Task: estimate the SevenNet-0 (machine-learned potential) result for Au₆VTa [Cmmm, no. 65].
Answer: formation enthalpy 0.0 eV/atom

Task: estimate the PBEsol result for SnSiS₂Se₂ [C2, no. 5].
Answer: low-frequency dielectric constant 10

Task: estimate the PBEsol+D3(BJ) result for CdRb₄P₂ [R3̄m, no. 166].
Answer: formation enthalpy -0.3 eV/atom

Q: What does r2SCAN+D3(BJ) give for 1T-titanium(IV) sulfide?
A: The cell volume per atom is 19 Å^3/atom.
In the lab, it shows a volume of 19.14 Å³/atom (diffraction).

Task: estimate the rVV10 result for Mo₃S₅Se [R3, no. 146].
Answer: cell volume per atom 20 Å^3/atom

Q: What does PBEsol give for MgCd2ZnTe4 [I-4]?
A: The me* is 0.10 m₀.

Q: What does B3LYP give for ZnCN2 [R-3m] (-2.4% biaxial strain in the (11-20) plane, other dimensions held)?
A: The theoretical energy gap is 3.7 eV.
Measurements on unstrained ZnCN2 (I-42d) find a band gap of 4.32 eV (indirect gap).

Task: estimate the HSE06 result for Ag5In [P4/mmm] (remark: without LO-TO splitting).
Answer: maximum zone-center phonon frequency (no LO-TO splitting) 145 cm⁻¹

Task: estimate the MACE-MPA-0 (machine-learned potential) result for AuKRbAs [P2₁/m, no. 11].
Answer: bulk modulus B0 19 GPa

Task: estimate the r2SCAN result for Ti₂BP [P6₃/mmc, no. 194].
Answer: cell volume per atom 13 Å^3/atom

Q: What does AM05 give for Ca2Co3Au [R-3m]?
A: The net magnetic moment μ is 0.6 μB/atom.

Q: What does r2SCAN give for TiWHfN₃ [P3̄m1, no. 164] (lattice fixed to that of HfZrTiN₃)?
A: The nearest-neighbor distance averaged over all atoms is 2.219 Å and the ⟨d⟩ from the W site to its 6 NNs is 2.230 Å.

Q: What does HISS+SOC give for SnGe₇Si₄ [P1, no. 1] (biaxially strained by +0.8% in the (001) plane)?
A: The theoretical minimum direct band gap is 1.035 eV, the strain-induced change in total energy is 1.822 meV/atom and the average in-plane stress (tensile positive) is 1.606 GPa.

Task: estimate the PBEsol result for In3AlP4 [R3m] (on the lattice of In3AlAs4).
Answer: lowest zone-center optical phonon frequency (negative if imaginary) 47.42 cm⁻¹

Q: What does AM05 give for SrRuHgH6 [R3m]?
A: The harmonic average of the effective mass of holes over crystal directions is 4.000 m₀, the Hill-averaged shear modulus GH is 21.60 GPa, the VRH Young's modulus is 54.63 GPa, the C11 is 112.2 GPa and the C12 is 30.42 GPa.

Task: estimate the PET-OMAD-S (machine-learned potential) result for GeSi₃ [R3m, no. 160] (biaxially strained by +1.6% in the (0001) plane, cell otherwise fixed).
Answer: strain-induced change in total energy 6.591 meV/atom and average in-plane stress (tensile positive) 3.087 GPa